Simulation summary

Calculations on demicheleite-(Cl) (BiSCl) with PBE+D3(BJ) yield a V/N of 25.2 Å³/atom. When it is measured, the volume is 25.79 Å³/atom (diffraction).

Calculations on Sb(As) (site 4 of 4) in indium gallium arsenide In₃GaAs₄ (space group R3m) (site fraction 1/16) with B3LYP yield a calculated occupied-unoccupied gap of 0.000 eV.